ordered CdS0.5Se0.5 (Pm, No. 6), substitutional arsenic on the selenium site (site 2 of 4), 1 in 8 by SevenNet-0+D3(BJ) (machine-learned potential) -> substitutional energy 1.57 eV
tin(IV) oxide (P3_121, No. 152), (0001) face, 12.5 Å film by PBE -> theoretical bandgap energy 1.30 eV [expt.: bulk SnO2 (tetragonal): band gap = 3.6 eV (bulk value)]
TiNbAl6 (P4/mmm), Cd substituting for Al (next to 8 Al and 4 Nb), 1 in 24 by vdW-DF-C09 -> mean density of states in a window of roughly ±0.4 eV centred on E_F 0.374 states/eV per atom
HfZrO4 (Pc), (010) surface, 5.0 Å film by HSE06@PBE -> theoretical smallest valence-to-conduction band gap at the same k-point 5.415 eV
B27 titanium monosilicide by PBEsol -> mean density of states in a window of roughly ±0.2 eV centred on E_F 0.284 states/eV per atom
MoSeTe (P63mc) by HSEsol -> theoretical smallest valence-to-conduction band gap at the same k-point 1.825 eV
body-centered cubic elemental potassium, (001) face, 13.0 Å film by PBEsol (remark: doubtful) -> avg. NN distance r_NN 4.491 angstrom, distance between the top and bottom atomic planes of the slab 10.45 angstrom, shortest interatomic contact 4.477 angstrom
CdMgO4Zn2 (Pm, No. 6) by LDA -> electron effective mass 0.15 m₀
Ti (Cmcm) by SevenNet-0 (machine-learned potential) -> volume 17.4 A^3/atom [expt.: Ti (P63/mmc): volume = 17.64 Å³/atom (diffraction)]
chalcopyrite AgInSe2 (I-42d), neutral In-on-Ag antisite, 32-atom cell by PBEsol -> average outward displacement of the defect's nearest neighbors 0.070 angstrom, maximum host-atom displacement 0.123 angstrom
C2CrTi (R-3m, No. 166), (11-20) face, 7.3 Å film by PBEsol (remark: doubtful) -> avg. NN distance r_NN 1.964 angstrom, distance between the top and bottom atomic planes of the slab 6.011 angstrom, shortest interatomic contact 1.850 angstrom
perovskite KNiF3 (Pm-3m), Au substituting for Ni, 1 in 6 by SCAN -> theoretical largest E_g near the Fermi energy 1.101 eV, theoretical energy separation between the highest filled and lowest empty states 0.041 eV [expt.: undoped KNiF3 (cubic perovskite, Pm-3m): band gap = 6.2 eV (approximate value)]